At the DFT-r2SCAN level, trigonal CsLi3S2 [P-3m1, #164] (+1% biaxial strain parallel to (0001)) shows a hole mass (harmonic mean over directions) of 2.658 m_e. At the PBE+D3(BJ) level, trigonal Bi2SeTe [P3m1, #156] (+2% biaxial strain parallel to (0001)) shows a lattice constant a of 4.410 Å, a lattice constant c of 22.64 Å, a density of 8.159 g/cm³, a mean distance to the nearest neighbour of 3.035 Å, a shortest distance from Se to its first shell of neighbours of 2.922 Å and a longest distance from Se to its first shell of neighbours of 3.135 Å. When ZnIn2S4 (phase not stated) is measured, the band gap is 2.96 eV (single crystal, 80 K, cathodoluminescence). At the HSE06@PBE level, ZnIn2S4 [C2] shows a calculated band gap of 2.58 eV. According to SevenNet-l3i5 (machine-learned potential), trigonal CdTe4Zn3 [P3m1, #156] (uniaxial [0001] strain of +1%) has an energy relative to the unstrained cell of 0.681 meV/atom and a uniaxial stress, positive in tension of 0.694 GPa. According to DFT-PBEsol, trigonal Al3In3N5P [P3m1, #156] (+0.75% biaxial strain parallel to (0001)) has a volume of 14.5 Å³/atom. In experiments on AlO3Y (P63/mmc), the volume is 12.34 Å³/atom (diffraction). According to vdW-DF-cx, trigonal AlO3Y [P3m1, #156] has a volume of 11.7 Å³/atom. At the DFT-r2SCAN level, orthorhombic GeNdSi [Imma, #74] (-1.5% biaxial strain parallel to (001)) (remark: doubtful) shows a density of states within about 0.2 eV of the Fermi level of 0.821 states/eV per atom and a spin polarisation near the Fermi level of 50.55 %. At the DFT-PBEsol level, hexagonal CoSe [P63/mmc, #194] (at 4 GPa) shows a calculated band gap of 0.00 eV. According to PET-OMAD-S (machine-learned potential), Cd2Zn6S7Se [P3m1] (-0.8% biaxial strain in the (0001) plane) has a volume of 20.7 Å³/atom. At the DFT-PBEsol level, tetragonal Cd2SSe [P-4m2, #115] (-3% biaxial strain parallel to (001)) shows a strain normal to the (001) plane of 4.274 %. When GeNi3 (Pm-3m) is measured, the C11 is 263 GPa (L12), the C12 is 143 GPa (single crystal) and the C44 is 103 GPa (single crystal). According to PET-OMat-S (machine-learned potential), L12 GeNi3 has a shear modulus (Hill average) of 87.68 GPa, a Young's modulus (Hill average) of 227.9 GPa, an elastic constant C11 of 275.1 GPa, an elastic constant C12 of 147.1 GPa, an elastic constant C44 of 108.3 GPa and a Poisson's ratio (Hill average) of 0.300. At the DFT-PBE level, trigonal F2NNa4P [P3m1, #156] (at 3 GPa) shows a lattice constant a of 3.710 Å, a lattice constant c of 10.32 Å, a density of 2.361 g/cm³, a mean distance to the nearest neighbour of 2.194 Å, a shortest distance from Na to its first shell of neighbours of 2.142 Å and a longest distance from Na to its first shell of neighbours of 2.501 Å. According to DFT-PBEsol, CdHgBe2S4 [P3m1] has a lowest optical phonon at the zone centre (negative if imaginary) of 23.94 cm⁻¹. According to DFT-PBE, Ba2RuTaO6 [Fm-3m] has a net magnetic moment of 0.10 μB/atom. According to DFT-PBE, PdSe [P42/m] (-1% uniaxial strain along [100]) has a density of states within about 0.4 eV of the Fermi level of 0.216 states/eV per atom. At the MACE-MPA-0 (machine-learned potential) level, tetragonal Ga2O6SrTi [P4/mmm, #123] shows a formation energy of -2.02 eV/atom.